Nb3B4 (Immm) by r²SCAN => length of lattice vector a 3.144 Å, unit-cell parameter b 3.301 Å, lattice constant c 14.10 Å, density 7.309 g/cm^3, mean NN distance 2.071 Å, minimum distance from B to its nearest neighbors 1.811 Å [observed: a = 3.137, b = 3.305, c = 14.82 Å (diffraction, on the paper's own axes), density = 7.333 g/cm³ (D7b, orthorhombic, calculated from the unit cell)]